{"formula": "AlGa3P4", "sg": "P-43m", "xc": "DFT-r2SCAN", "calculated bandgap [eV]": 1.88}
{"formula": "Lu4Bi3P", "sg": "Pm-3m", "xc": "PBE+D4", "formation energy per atom [eV atom⁻¹]": -0.86}
{"formula": "PbMgSSe", "sg": "P3m1", "xc": "PET-OMat-S (machine-learned potential)", "wavenumber of the lowest-lying optical phonon at the Brillouin zone centre (negative if imaginary) [cm-1]": 35.60}
{"formula": "TiW3C2N2", "sg": "P3m1", "xc": "PET-OMAD-S (machine-learned potential)", "remark": "without LO-TO splitting", "highest phonon wavenumber at q = 0 (without LO–TO splitting) [cm-1]": 722}
{"formula": "orthorhombic Al4Mo3Ti3", "sg": "Amm2, orthorhombic", "xc": "DFT-r2SCAN", "near-Fermi-level density of states (DOS, window half-width ≈ 0.2 eV) [states/eV per atom]": 0.365}
{"formula": "rock-salt ScN", "sg": "Fm-3m", "xc": "DFT (LDA)", "near-Fermi-level density of states (DOS, window half-width ≈ 0.2 eV) [states/eV per atom]": 0.031}
{"formula": "monoclinic Ge5Si5Ta2W3", "sg": "Cm, monoclinic", "xc": "PET-OMAD-S (machine-learned potential)", "bulk modulus [GPa]": 185}
{"formula": "orthorhombic ZrO2 (zirconium oxide)", "sg": "Pbcn, orthorhombic", "xc": "DFT-PBEsol", "calculated lowest direct bandgap [eV]": 4.174, "experiment": "ZrO2 (monoclinic, P21/c): smallest direct gap = 5.3 eV (electron energy loss spectroscopy)"}
{"formula": "orthorhombic GeIrNiSi", "sg": "Pmn21, orthorhombic", "xc": "DFT-PBEsol", "V/N [Å3/atom]": 13.8}
{"formula": "In3Al4As3Sb4", "sg": "R3m", "case": "on the lattice of In3Ga4As3Sb4", "xc": "DFT-PBE", "average distance from each atom to its closest neighbor [Å]": 2.631, "mean bond length between the Al site and its 4 nearest neighbours [Å]": 2.653}
{"formula": "GaS", "sg": "P-6m2", "case": "+3% biaxial strain in the (0001) plane", "xc": "DFT (LDA)", "V/N [Å3/atom]": 21.5, "experiment": "unstrained GaS (P63/mmc): volume = 21.57 Å³/atom (diffraction)"}
{"formula": "tetragonal CaO2SZr", "sg": "P4/mmm, tetragonal", "xc": "DFT-PBE", "conduction-band effective mass [m_e]": 0.46}
{"formula": "Cd2Zn2S3Se", "sg": "P3m1", "xc": "DFT-PBEsol", "formation energy per atom [eV atom⁻¹]": -0.67}
{"formula": "orthorhombic Ge3O8Sn", "sg": "Cmmm, orthorhombic", "case": "-4.5% uniaxial strain along [001]", "xc": "r2SCAN+D3(BJ)", "V/N [Å3/atom]": 9.9}
{"formula": "tetragonal AlAs4Ga3", "sg": "I-42m, tetragonal", "case": "+0.5% biaxial strain in the (100) plane", "xc": "DFT-r2SCAN", "remark": "without LO-TO splitting", "highest phonon wavenumber at q = 0 (without LO–TO splitting) [cm-1]": 360}
{"formula": "rhombohedral Mg4SbTl", "sg": "R-3m, rhombohedral", "xc": "PET-OMAD-S (machine-learned potential)", "remark": "without LO-TO splitting", "highest phonon wavenumber at q = 0 (without LO–TO splitting) [cm-1]": 240}
{"formula": "orthorhombic BrF3 (bromine(III) fluoride)", "sg": "Cmc21, orthorhombic", "case": "+2% uniaxial strain along [001]", "xc": "PBEsol+D3", "orientationally averaged effective hole mass (harmonic average) [m_e]": 1.801}
{"formula": "hexagonal InGaO3", "sg": "P63/mmc", "xc": "SevenNet-l3i5 (machine-learned potential)", "bulk modulus [GPa]": 166}
{"formula": "tetragonal CoCu2", "sg": "I4/mmm, tetragonal", "case": "+3.6% shear strain between [001] and [100]", "xc": "DFT-PBEsol", "average distance from each atom to its closest neighbor [Å]": 2.452, "shortest Co–X distance (X in the first shell) [Å]": 2.452, "d_max from Co to its first coordination shell [Å]": 2.544}
{"formula": "Lu2TaNbO8", "sg": "P2", "xc": "DFT-PBE", "shortest Lu–X distance (X in the first shell) [Å]": 2.263, "d_max from Lu to its first coordination shell [Å]": 2.560}
{"formula": "RbH", "sg": "Fm-3m", "case": "on the lattice of KH", "xc": "DFT-r2SCAN", "conduction-band effective mass [m_e]": 0.46}
{"formula": "hexagonal AsCuK", "sg": "P63/mmc, hexagonal", "xc": "DFT-PBEsol", "formation energy per atom [eV atom⁻¹]": -0.19}
{"formula": "ZrHf2C2Si", "sg": "P3m1", "case": "-2.4% biaxial strain in the (0001) plane", "xc": "DFT-PBEsol", "V/N [Å3/atom]": 14.0}
{"formula": "MoO6W", "case": "two-dimensional structure, -1.5% biaxial strain in its plane", "xc": "DFT-PBE", "elastic strain energy [meV per atom]": 5.892, "average in-plane stress σ_2D (+ tensile, − compressive) [N/m]": -3.202}
{"formula": "Ag5Ge2", "sg": "R-3m", "case": "+1% biaxial strain in the (10-10) plane, other dimensions held", "xc": "RPBE", "near-Fermi-level density of states (DOS, window half-width ≈ 0.2 eV) [states/eV per atom]": 0.315}
{"formula": "HfZr3Se8", "sg": "I-42m", "xc": "DFT-PBE", "V/N [Å3/atom]": 24.7}
{"formula": "InGaNSb", "sg": "P3m1", "case": "-2% biaxial strain in the (0001) plane", "xc": "DFT (LDA)", "remark": "doubtful", "Fermi velocity averaged over the Fermi surface [10⁵ m/s]": 4.610, "elastic strain energy [meV per atom]": 7.833}
{"formula": "trigonal AuCrSe2", "sg": "P-3m1, trigonal", "xc": "PET-OMat-S (machine-learned potential)", "elastic modulus C11 [GPa]": 100.5, "elastic modulus C12 [GPa]": 66.51, "elastic modulus C13 [GPa]": 65.90, "elastic modulus C33 [GPa]": 98.15, "elastic modulus C44 [GPa]": -21.30}
{"formula": "trigonal AgAlS2 (silver aluminum disulfide)", "sg": "P3m1, trigonal", "case": "+2% uniaxial strain along [1-100], other dimensions held", "xc": "DFT-PBEsol", "static k value": 22.6}
{"formula": "LaPd2Ga3", "sg": "P6/mmm", "case": "+2.4% biaxial strain in the (10-10) plane", "xc": "DFT-PBEsol", "near-Fermi-level density of states (DOS, window half-width ≈ 0.2 eV) [states/eV per atom]": 0.401, "elastic strain energy [meV per atom]": 13.41, "direction-averaged in-plane stress σ_ip (positive for tension) [GPa]": 4.719}
{"formula": "tetragonal Ag6MnO4", "sg": "P42/nmc, tetragonal", "xc": "DFT-r2SCAN", "magnetization M [μB/atom]": 0.00}
{"formula": "body-centered tetragonal zinc monoxide", "case": "+1% biaxial strain in the (001) plane", "xc": "DFT-PBE", "remark": "doubtful", "mean high-frequency relative permittivity": 5.263, "n_∞ (orientational average)": 2.294, "experiment": "unstrained ZnO (wurtzite, P63mc): electronic permittivity = 3.75; unstrained ZnO (zincite, P63mc): refractive index = 2.013 (at 589 nm)"}